Calculated properties

Q: What does GGA-PBE give for TiVO4 in Pnc2 (remark: doubtful: it includes the strain energy of another functional's geometry)?
A: The ΔEf is -2.6 eV/atom.

Q: What does SCAN give for TiMoCN in R3m, #160 (remark: doubtful: it includes the strain energy of another functional's geometry)?
A: The ΔEf is -0.8 eV/atom.

Task: estimate the revPBE result for ordered Ge₀.₃₇₅Si₀.₆₂₅ in P3m1, #156 (remark: doubtful: it includes the strain energy of another functional's geometry).
Answer: ΔEf 0.0 eV/atom

Task: estimate the BLYP result for AuSbSe₂ in P3m1, #156.
Answer: ΔEf -0.1 eV/atom

Task: estimate the r²SCAN result for ordered BiOI₀.₅Cl₀.₅ in Pmn2₁, #31 (remark: doubtful: it includes the strain energy of another functional's geometry).
Answer: ΔEf -1.1 eV/atom

Task: estimate the LDA result for SrPbTiSnO₆ in P4₂/mmc, #131 (remark: doubtful: it includes the strain energy of another functional's geometry).
Answer: ΔEf -2.6 eV/atom

Q: What does r²SCAN give for FeNiO₂ in C2/m, #12 (remark: doubtful: it includes the strain energy of another functional's geometry)?
A: The ΔEf is -1.2 eV/atom.

Task: estimate the r2SCAN+D3(BJ) result for ordered SnSe₁.₂₅S₀.₇₅ in Cm, #8 (Cm chemical order, 58% hetero-pairs) (remark: doubtful: it includes the strain energy of another functional's geometry).
Answer: ΔEf -0.5 eV/atom

Q: What does r2SCAN+D3(BJ) give for ordered Hf₀.₇₅Ti₀.₂₅O₂ in Pmm2, #25?
A: The ΔEf is -3.6 eV/atom.

Q: What does RPBE give for Mg8S7Se in P3m1 (remark: doubtful: it includes the strain energy of another functional's geometry)?
A: The ΔEf is -1.3 eV/atom.

Task: estimate the LDA result for In2TeS in P21/m (remark: doubtful: it includes the strain energy of another functional's geometry).
Answer: ΔEf -0.4 eV/atom

Task: estimate the PBE+D4 result for LaBiIn₂O₆ in R32, #155 (remark: doubtful: it includes the strain energy of another functional's geometry).
Answer: ΔEf -2.0 eV/atom

Q: What does GGA-PBE give for HfTaFe₄ in P6₃mc, #186?
A: The ΔEf is -0.2 eV/atom.

Q: What does r²SCAN give for CdSc₂SnO₆ in P6̄m2, #187?
A: The ΔEf is -2.5 eV/atom.

Task: estimate the PET-OMat-S (machine-learned potential) result for CrTiNbN₃ in P3m1, #156.
Answer: ΔEf -1.1 eV/atom

Q: What does PBE+D3(BJ) give for Al₂NP in P3m1, #156?
A: The ΔEf is -0.5 eV/atom.

Q: What does GGA-PBE give for CoAg₂Cu₂ in R3m, #160 (remark: doubtful: it includes the strain energy of another functional's geometry)?
A: The ΔEf is 0.3 eV/atom.

Q: What does SevenNet-0 (machine-learned potential) give for TiSiC₂ in P3m1, #156?
A: The ΔEf is -0.3 eV/atom.

Task: estimate the GGA-PBEsol result for ordered Cd₀.₂Zn₀.₈Te in R3m, #160.
Answer: ΔEf -0.4 eV/atom

Task: estimate the MACE-MPA-0 (machine-learned potential) result for PbSrZr₂O₆ in Fm3̄m, #225.
Answer: ΔEf -2.9 eV/atom

Q: What does r²SCAN give for LaHg₅ in P6/mmm, #191 (remark: doubtful: it includes the strain energy of another functional's geometry)?
A: The ΔEf is -0.2 eV/atom.

Q: What does GGA-PBEsol give for ordered Sr₀.₅Ca₀.₅ZrO₃ in P4/mmm, #123?
A: The ΔEf is -3.3 eV/atom.

Task: estimate the LDA result for Li3BiTe3 in R3c (remark: doubtful: it includes the strain energy of another functional's geometry).
Answer: ΔEf -0.7 eV/atom

Task: estimate the GGA-PBE result for barium zirconate in P6₃/mmc, #194.
Answer: ΔEf -3.0 eV/atom
As measured, BaZrO3 (cubic perovskite, Pm-3m) has a formation enthalpy of -1779 kJ/mol (powder, 298.15 K, bomb calorimetry).